First-principles data

Formula & Symmetry & System & Method & Remark & Result & lab value \\
\hline
Ir$_{2}$Co$_{3}$Ni & C2/m, No. 12 & - & SevenNet-0 (machine-learned potential) & - & atomic volume 12 Å3/atom & - \\
FeNiHgPb & P4mm, No. 99 & - & PBEsol & - & density of states N(E) averaged over approximately E$_{F}$ ± 0.2 eV 0.844 states/eV per atom; Fermi-surface average of v$_{F}$ 2.757 10⁵ m/s; spin polarization near the Fermi level -58.49 %; largest atomic spin magnetic moment 2.629 Bohr magnetons & - \\
GaHfAs$_{2}$F & P$\bar{6}$m2, No. 187 & - & PBE & - & ΔH$_{f}$ -0.9 eV/atom & - \\
Mo$_{3}$S$_{4}$Te$_{2}$ & - & sheet & PBE & - & computed minimum direct band gap 1.605 eV & - \\
PbGeO$_{2}$ & P4/nmm, No. 129 & - & LDA & - & atomic volume 16 Å3/atom & - \\
Ge3Si3N8 & Imm2 & - & HSE06@PBE & - & computed band-gap energy 3.3 eV & - \\
Ag$_{6}$STeBr$_{2}$ & C2, No. 5 & constrained to the Ag$_{6}$STeI$_{2}$ lattice & HSE06@PBE & - & computed band-gap energy 1.3 eV & - \\
CuPt-ordered GaAs$_{0.5}$Sb$_{0.5}$ & R3m, No. 160 & - & PBE & - & mass per unit volume 5.183 g/cc; ⟨d$_{NN}$⟩ 2.544 Å; lattice parameter a 4.238 Å; c 20.77 Å; avg. NN distance at the Ga site (4 neighbors) 2.597 Å & - \\
Ag$_{5}$CuSn$_{2}$ & Pm, No. 6 & under biaxial strain of +1% in the (001) plane & PBE & doubtful: the k-mesh, or the interpolation on it, may be too coarse & density of states N(E) averaged over approximately E$_{F}$ ± 0.2 eV 0.281 states/eV per atom & - \\
LuBi$_{2}$O$_{4}$Cl & P4/mmm, No. 123 & -1.5% (001) biaxial strain, out-of-plane dimension fixed & HSE06@PBE & - & computed minimum direct band gap 3.037 eV & - \\
ordered Hf$_{0.5}$Zr$_{0.5}$O$_{2}$ & I4$_{1}$/a, No. 88 & uniaxially strained by +0.8% along [001] & optB88-vdW & - & computed minimum direct band gap 4.448 eV & - \\
AlB$_{2}$As$_{3}$ & P$\bar{6}$m2, No. 187 & 2 GPa & revPBE+D3(BJ) & - & density of states N(E) averaged over approximately E$_{F}$ ± 0.4 eV 0.258 states/eV per atom & - \\
monoclinic KO$_{3}$Cl & P2$_{1}$/m, No. 11 & - & RPBE & - & lowest zone-centre optic mode frequency (negative when imaginary) 33.23 cm-1; direction-averaged optical dielectric constant 2.042; long-wavelength index of refraction (isotropic average) 1.429 & refractive index 1.409 (monoclinic, at 589 nm, lower of two listed indices) \\
BaCdPF & P4/nmm, No. 129 & under biaxial strain of +1.5% in the (001) plane & HSE06@PBE & - & computed minimum direct band gap 1.743 eV & - \\
EuTe & Fm$\bar{3}$m, No. 225 & - & PBEsol & - & Fermi-surface average of v$_{F}$ 1.567 10⁵ m/s; G$_{VRH}$ 26.72 GPa; E$_{VRH}$ 65.58 GPa; stiffness matrix element C11 112.6 GPa; stiffness matrix element C12 3.81 GPa; stiffness matrix element C44 15.88 GPa & C11 93.6 GPa (77.6 K), C12 6.7 GPa (77.6 K), C44 16.3 GPa (single crystal, 77.6 K, ultrasonic velocities) \\
In$_{2}$GaAlN$_{4}$ & P2$_{1}$, No. 4 & applied [100]–[010] shear of +1.5% & PET-MAD-S 1.6 (machine-learned potential) & without LO-TO splitting & highest phonon wavenumber at q = 0 (without LO–TO splitting) 715 cm-1 & - \\
Au$_{3}$PS$_{3}$ & R3c, No. 161 & - & PET-OMat-S (machine-learned potential) & - & ΔH$_{f}$ -0.1 eV/atom & - \\
ordered Cd$_{0.5}$Hg$_{0.5}$S & P$\bar{4}$m2, No. 115 & uniaxially strained by +2% along [110] & MACE-MPA-0 (machine-learned potential) & - & E$_{strain}$ 0.740 meV per atom; uniaxial stress σ (positive in tension) 0.459 GPa & - \\
4H-SiC & - & applied [11$\bar{2}$0]–[1$\bar{1}$00] shear of +2.4% & PBE & - & E$_{strain}$ 3.673 meV per atom; shear stress 4.684 GPa & - \\
Sr$_{2}$TiNbO$_{6}$ & P4/mmm, No. 123 & under biaxial strain of +3% in the (001) plane & PBEsol & without LO-TO splitting & highest phonon wavenumber at q = 0 (without LO–TO splitting) 655 cm-1 & - \\
AlB$_{2}$ & P6/mmm, No. 191 & under biaxial strain of +0.75% in the (10$\bar{1}$0) plane & WC & without LO-TO splitting & highest phonon wavenumber at q = 0 (without LO–TO splitting) 999 cm-1 & unstrained AlB2 (hexagonal AlB2-type, P6/mmm): highest zone-centre phonon 980 cm⁻¹ (Raman scattering) \\
Ge2SnTiO6 & Fm-3m & at 3 GPa & PBEsol & without LO-TO splitting & highest phonon wavenumber at q = 0 (without LO–TO splitting) 896 cm-1 & - \\
Ti$_{3}$Ta$_{3}$C$_{4}$Si$_{2}$ & P3m1, No. 156 & - & AM05 & - & computed band-gap energy 0.0 eV & - \\
Sc$_{2}$GaAlN$_{4}$ & Imm2, No. 44 & uniaxially strained by +0.5% along [010] & PBEsol & doubtful & average electron effective mass 0.26 m_e & - \\
ZrSn$_{3}$Se$_{8}$ & P$\bar{3}$m1, No. 164 & uniaxially strained by +1.5% along [1$\bar{1}$00] & PBE+D3(BJ) & - & E$_{strain}$ 1.241 meV per atom; uniaxial stress σ (positive in tension) 1.128 GPa & - \\
Fe3Pt4Ni5 & Amm2 & +1.5% biaxial strain in the (010) plane & PBEsol & - & net magnetic moment μ 1.2 μ_B/atom & - \\
MgCdZn2O4 & R3m & +2.25% biaxial strain in the (11-20) plane, other dimensions held & MACE-MPA-0+D3(BJ) (machine-learned potential) & - & E$_{strain}$ 10.73 meV per atom; mean in-plane stress σ$_{∥}$ (positive = tensile) 5.571 GPa & - \\
W2MoO9 & P4/mmm & - & r2SCAN & doubtful: it includes the strain energy of another functional's geometry & ΔH$_{f}$ -2.1 eV/atom & - \\
tetragonal GeO$_{2}$ & - & Pnnm starting model & PBE+D3(BJ) & - & total energy with respect to the rutile-type structure 0.000 meV per atom & - \\
Mg3Zn5O8 & Pm & - & LDA & - & average electron effective mass 0.24 m_e & - \\
AuSbTe$_{2}$ & R3m, No. 160 & under biaxial strain of -1.5% in the (0001) plane & PBE & - & strain component in the direction normal to (0001) 2.162 % & - \\
Y$_{2}$ScInN$_{4}$ & R3m, No. 160 & under biaxial strain of -3% in the (0001) plane & PBE & - & atomic volume 13 Å3/atom & - \\